First-principles data

| crystal | space group | theory | result | observed |
|---|---|---|---|---|
| RbKBaSiTe4 | I222 | r2SCAN+rVV10 | calculated least direct gap 1.50 eV | - |
| Ti35N36 | P2/m | r2SCAN | bulk modulus 290 GPa | - |
| Sr3Bi8CdO24 | P-31m | r2SCAN+rVV10 | volume 15.3 Å³/atom | - |
| layered alpha-lithium aluminate | - | r2SCAN, without spin-orbit coupling, over all directions | electron effective mass 0.53 m_e | - |
| LiMg4CoF12 | P2_12_12 | HSE06 | calculated band gap 3.98 eV | - |
| Zr12Pb5C8 | P6_3/mmc | r2SCAN | magnetic moment 0.00 μB/atom | - |
| Cu6As (10-10) surface | P6_3/m | RPBE | adsorption energy of H by RPBE -0.12 eV; adsorption energy of CH3 by RPBE 0.98 eV; adsorption energy of H less that of CH3 by RPBE -1.09 eV | - |
| Cu3Au-type TiIr3 | - | r2SCAN with the RPA's correction | mean energy of a set of vacancies with the RPA's correction 3.28 eV | - |
| ordered HgIn0.5GaAl0.5S4 | C2/m | HSE06+D3 | calculated least direct gap 2.08 eV; calculated band gap with spin-orbit coupling 1.92 eV; density 5.56 g/cm³; energy above competing phases 49 meV/atom | - |
| Ag2CdGeSe4 | P-42m | HSE06 with spin-orbit coupling | excess of the least direct gap over the band gap by HSE06 with spin-orbit coupling 0.12 eV; narrowing of HSE06's band gap by spin-orbit coupling 0.00 eV | - |
| Cu2ZnHfTe4 | I-4 | a fit to the RPA's screening (on r2SCAN's bands) | inverse range of the screening 1.18 Å⁻¹ | - |
| LaGa2 | P6/mmm | revTPSS | volume 23.2 Å³/atom | volume = 23.79 Å³/atom (diffraction) |
| Mg27Te16Se7S4 | F-43m | r2SCAN+rVV10 | density 3.51 g/cm³; energy above competing phases 50 meV/atom; cohesive energy 3.42 eV/atom | - |
| cesium nitrite | P3_121 | r2SCAN | electronic permittivity by r2SCAN 2.43 | - |
| Cr5B4 | P4_2/mmc | r2SCAN | shear modulus 216 GPa; Young's modulus 495 GPa | - |
| Y2Ti(AsF6)4F6 | C2/m | r2SCAN | density 3.63 g/cm³; cohesive energy 4.27 eV/atom | - |